Calculated properties

At the PET-OMat-S (machine-learned potential) level, Ag$_{2}$CdSnSe$_{2}$Te$_{2}$ (C2, No. 5) shows a lowest optical phonon at the zone centre (negative if imaginary) of 31.09 cm⁻¹. According to PET-OMAD-S (machine-learned potential), Ga$_{2}$Al$_{4}$N$_{3}$As$_{3}$ (P3m1, No. 156) has a shear modulus (Hill average) of 28.91 GPa, a Young's modulus (Hill average) of 78.90 GPa, an elastic constant C11 of 125.2 GPa, an elastic constant C12 of 76.34 GPa, an elastic constant C13 of 71.42 GPa and an elastic constant C33 of 203.1 GPa. At the WC level, MnPd$_{2}$PtNi$_{4}$ (P4/mmm, No. 123) shows a net moment of 0.83 μB/atom. According to DFT (r2SCAN), CuAlF4 (P-43m) has a mean electron mass of 0.56 m_e. According to MACE-MPA-0 (machine-learned potential), RbO$_{4}$Cl (P4$_{2}$/nmc, No. 137) has a lowest optical phonon at the zone centre (negative if imaginary) of -42.56 cm⁻¹. Experiment gives CaMn2P2 (P-3m1) an ordered moment of 4.2 μB (for Mn, give or take 0.5, at a low temperature, by neutron diffraction, on a single crystal). According to DFT (r2SCAN), CaMn$_{2}$P$_{2}$ (I4/mmm, No. 139) (under biaxial strain of -1% in the (001) plane) has a density of states within about 0.2 eV of the Fermi level of 0.451 states/eV per atom, a spin polarisation near the Fermi level of -36.46 % and a largest spin moment on one atom of 1.598 μB. According to HSE06+D3(BJ), NbF$_{4}$ (I4/mmm, No. 139) (under biaxial strain of +3% in the (001) plane) has a density of states within about 0.2 eV of the Fermi level of 0.293 states/eV per atom, an energy relative to the unstrained cell of 23.16 meV/atom and a mean in-plane stress, positive in tension of 8.476 GPa. At the DFT (r2SCAN) level, Y$_{3}$Ru$_{2}$Zn$_{4}$ (C2/m, No. 12) shows a density of states within about 0.2 eV of the Fermi level of 0.568 states/eV per atom. According to rVV10, Pt$_{2}$ZnAl$_{2}$ (P-3m1, No. 164) (external pressure of 8 GPa) has a theoretical band gap of 0.00 eV. According to v2-sregTM, Pd$_{3}$Pt$_{2}$Fe$_{3}$ (R-3m, No. 166) (remark: not the ground state) has a net moment of 1.36 μB/atom. According to DFT (r2SCAN), SnZrO$_{3}$ (P4mm, No. 99) (ε = +1% along [110], all other strain components zero) has a mean electron mass of 0.34 m_e. According to DFT-PBEsol, Ti$_{5}$Ni$_{4}$Pt (P4/mmm, No. 123) has a bulk modulus of 173 GPa. According to PBEsol+U, CeSc2In3 (P4/mmm) has a volume of 22.7 Å³/atom. According to PET-OMAD-S (machine-learned potential), Sc3In2Al2N7 (R3m) has a lowest optical phonon at the zone centre (negative if imaginary) of 75.00 cm⁻¹. In experiments on Xe (Fm-3m), the band gap is 9.33 eV (limit of the j=3/2 exciton series). At the r2SCAN+D3(BJ) level, Xe (P6$_{3}$/mmc, No. 194) shows a theoretical smallest direct gap of 6.934 eV. At the r2SCAN+rVV10 level, Ge$_{6}$SnSe$_{8}$ (R-3, No. 148) (+2.4% shear deformation between [1-100] and [0001]) shows a mean electron mass of 0.68 m_e. According to PET-OMat-S (machine-learned potential), Ba$_{6}$Zn$_{2}$AgIn$_{3}$ (Immm, No. 71) has a shear modulus (Hill average) of 11.15 GPa, a Young's modulus (Hill average) of 28.72 GPa, a Poisson's ratio (Hill average) of 0.288, a longitudinal speed of sound in a polycrystal of 2.670 km/s, a transverse speed of sound in a polycrystal of 1.457 km/s and an elastic Debye temperature of 145.1 K. Measurements on ZnTiO3 (R3c) find a = 5.095, c = 13.718 Å (powder X-ray diffraction). Measurements on ZnTiO3 (R-3) find a density of 5.16 g/cm³. At the hybrid DFT (HSE06) level, LiNbO3-type ZnTiO$_{3}$ shows a lattice constant a of 5.087 Å, a lattice constant c of 13.74 Å, a density of 5.217 g/cm³, a mean distance to the nearest neighbour of 1.887 Å, a shortest distance from Ti to its first shell of neighbours of 1.853 Å and a longest distance from Ti to its first shell of neighbours of 1.853 Å. According to hybrid DFT (HSE06), AlPO4 (P6222) has a theoretical smallest direct gap of 7.477 eV. According to BLYP, Li2SnF6 (P-31m) has an energy of formation of -2.82 eV/atom. At the DFT (r2SCAN) level, Al$_{2}$BN$_{2}$Sb (P3m1, No. 156) shows a density of states within about 0.4 eV of the Fermi level of 0.110 states/eV per atom. According to r2SCAN+SOC, Y$_{3}$RuZn$_{3}$Ge$_{2}$ (P-62m, No. 189) has a density of states within about 0.2 eV of the Fermi level of 0.452 states/eV per atom. According to DFT-PBEsol, Pb$_{2}$Y$_{2}$ZnW$_{2}$O$_{12}$ (R-3, No. 148) has a hole mass (harmonic mean over directions) of 0.954 m_e. At the DFT-PBEsol level, InGa$_{5}$AsSb$_{5}$ (P3m1, No. 156) (ε = +2.4% along [0001], all other strain components zero) shows a theoretical band gap of 0.00 eV. At the DFT (LDA) level, TiRh$_{2}$Ga (Fm-3m, No. 225) shows a volume of 13.6 Å³/atom. At the DFT-PBEsol level, BaVAs$_{2}$O$_{8}$ (C2/m, No. 12) (under biaxial strain of +0.5% in the (001) plane) shows a net moment of 0.08 μB/atom. When Cs2F6Ru (P-3m1) is measured, a = 6.23, c = 5 Å (hexagonal, X-ray powder diffraction). According to DFT-PBEsol, Cs2F6Ru (P-3m1, trigonal) (remark: doubtful) has a lattice constant c of 5.032 Å. According to DFT-PBEsol, Ni$_{3}$Sb$_{2}$ (Ibam, No. 72) has an elastic Debye temperature of 248.8 K. At the DFT (r2SCAN) level, Y6Au4AlGa (Pmmm) shows a density of states within about 0.4 eV of the Fermi level of 0.526 states/eV per atom and an energy relative to the I4/mmm order of -3.478 meV/atom. At the DFT-PBEsol level, C4H14F2CoN2O6 (P21/c) shows a lowest optical phonon at the zone centre (negative if imaginary) of 49.39 cm⁻¹. According to AM05, Pb$_{2}$Ge$_{3}$C (Cm, No. 8) has a density of states within about 0.2 eV of the Fermi level of 0.136 states/eV per atom. According to DFT-PBEsol, In$_{2}$AlN$_{3}$ (P3m1, No. 156) has a theoretical smallest direct gap of 0.336 eV.